compound	symmetry	case	method	remark	result	observed
V2HfMoO8	Cmmm	Ti substituting for V, 1 in 4	DFT-PBE	-	lattice constant a 6.637 Å; lattice constant b 6.660 Å; lattice constant c 6.072 Å; mean distance from the doped site to its 6 nearest neighbours 1.995 Å; change in volume per atom 0.753 %	-
RuNiSi2	Pmn21	(010) surface, 16.4 Å film	LAK	-	work function 4.60 eV	-
MoWSe<sub>4</sub>	P-6m2, no. 187	P<sub>Se</sub> defect (next to 3 Mo), under -1.6% of biaxial strain in the (0001) plane, 1 in 16	PBE+D3(BJ)	-	substitution energy 1.19 eV	-
Hf<sub>3</sub>C<sub>2</sub>N	I4/mmm, no. 139	(0 0 1) face, 13.7 Å film	DFT-r2SCAN	-	density of states within about 0.2 eV of the Fermi level 0.157 states/eV per atom	-
CuPt-ordered In<sub>2</sub>AsSb	R3m, no. 160	Te<sub>Sb</sub> defect, 1 in 7	DFT-r2SCAN	-	density of states within about 0.4 eV of the Fermi level 0.136 states/eV per atom	-
Hg<sub>2</sub>CdTe<sub>3</sub>	Imm2, no. 44	(0 1 0) face, 13.8 Å film	PET-OMat-S (machine-learned potential)	-	surface energy 0.10 J/m²	-
TiHfCN	R3m	(11-20) surface, 9.4 Å film	PET-MAD-S 1.6 (machine-learned potential)	-	surface energy 3.50 J/m²	-
TiS<sub>3</sub>	P2<sub>1</sub>/m, no. 11	-	rev-vdW-DF2	-	volume 18.5 Å³ per atom	volume = 18.12 Å³/atom (293 K, diffraction)
Cr<sub>2</sub>VSeSTe<sub>4</sub>	-	neutral vanadium antisite on the chromium site (6-fold site) in a sheet, 27-atom cell, from the pure elements	DFT-PBEsol	not the ground state; doubtful	defect formation energy -0.87 eV	-
Pd	Fm-3m	neutral H interstitial, 27-atom cell, from the pure elements	TPSS	doubtful: it includes the strain energy of another functional's geometry	defect formation energy 0.05 eV	-
AlSc<sub>3</sub>YN<sub>5</sub>	R3m, no. 160	N<sub>i</sub><sup>0</sup> defect, 30-atom cell, from the pure elements	AM05	doubtful: it includes the strain energy of another functional's geometry	defect formation energy 2.31 eV	-
TiVSi4	F222	(110) surface, 8.1 Å film	DFT-PBE	-	mean distance to the nearest neighbour 2.471 Å; distance between the film's outermost nuclei 7.104 Å; shortest distance between two atoms 2.417 Å	-
Al<sub>4</sub>BSb<sub>3</sub>As<sub>2</sub>	Cm, no. 8	-	DFT-PBEsol	-	density 4.340 g/cm³; mean distance to the nearest neighbour 2.384 Å; lattice constant a 21.24 Å; lattice constant b 4.069 Å; lattice constant c 5.827 Å; β of the conventional cell 105.6 °	-
rutile WO2	P42/mnm	(001) surface, 6.7 Å film	DFT-PBEsol	-	density of states within about 0.2 eV of the Fermi level 0.162 states/eV per atom	-
TaNb2CN2	Imm2	(010) surface, 6.6 Å film	DFT-PBEsol	-	density of states within about 0.2 eV of the Fermi level 0.571 states/eV per atom	-
MoTi<sub>3</sub>N<sub>2</sub>	Imm2, no. 44	-	DFT-PBE	-	density of states within about 0.2 eV of the Fermi level 0.700 states/eV per atom	-
GaLiS<sub>2</sub>	P3m1, no. 156	(11-20) face, 3.8 Å film	DFT-PBEsol	-	ionization potential 6.57 eV	-
SnGeSb<sub>2</sub>Te<sub>5</sub>	Cm, no. 8	(0 1 0) face, 6.2 Å film	DFT-r2SCAN	-	ionization potential 4.64 eV	-
SiSn	I-4m2	-	DFT-PBEsol	-	lattice constant a 4.210 Å; lattice constant c 18.05 Å	-
Ga<sub>3</sub>AlIn<sub>2</sub>N<sub>6</sub>	Cm, no. 8	-	DFT-PBE	-	volume 12.9 Å³ per atom	-
Nb<sub>3</sub>CN<sub>2</sub>	P-6m2, no. 187	V<sub>Nb</sub><sup>0</sup> defect (next to 3 C and 3 N), 24-atom cell	DFT-PBEsol	-	mean outward shift of the defect site's first shell of neighbours 0.114 Å; largest shift of a host atom 0.137 Å	-
Mo	Im-3m	(110) surface, 15.6 Å film	PW91	doubtful: it includes the strain energy of another functional's geometry	surface energy 2.84 J/m²	Mo (bcc, Im-3m): mean surface energy = 2.2 J/m²
delafossite CuRhO2	R-3m	(10-10) surface, 4.5 Å film	PW91	-	work function 5.74 eV	-
Al<sub>2</sub>B<sub>3</sub>N<sub>5</sub>	Cm, no. 8	V<sub>N</sub><sup>0</sup> defect (site 1 of 5), 30-atom cell	DFT-PBEsol	-	mean outward shift of the defect site's first shell of neighbours 0.160 Å; largest shift of a host atom 0.364 Å	-
Sn<sub>4</sub>PbTe<sub>5</sub>	I4/mmm, no. 139	(1 1 0) face, 12.9 Å film	DFT-HSE06	-	computed smallest direct gap 0.964 eV	-
CdI2-type MgI2	P-3m1	sheet, 3 layers	r2SCAN+D3(BJ)	-	mean distance to the nearest neighbour 2.919 Å; height between the outermost atoms 17.16 Å; mean spacing of the layers 6.913 Å	-
Mg4AsCl5	P-62m	-	DFT (LDA)	-	bulk modulus 42 GPa	-
ZnCd<sub>2</sub>S<sub>3</sub>	I-4m2, no. 119	(1 0 0) face, 6.1 Å film	DFT-PBE	-	electron affinity 4.07 eV	-
antifluorite Li<sub>2</sub>S	-	(1 1 1) face, 9.9 Å film	revPBE+D3(BJ)	-	ionization potential 4.66 eV	-
IrWO<sub>4</sub>	Cmmm, no. 65	-	PET-OMAD-S (machine-learned potential)	-	bulk modulus 271 GPa	-
rock salt SnTe	-	(0 0 1) face, 15.7 Å film	DFT-PBE	doubtful: it includes the strain energy of another functional's geometry	surface energy 0.16 J/m²	-
diamond cubic Si	-	(1 1 1) face, 15.7 Å film, hydrogen-capped	HSEsol	-	computed band gap 1.46 eV	bulk Si (Fd-3m): band gap = 1.11 eV (indirect)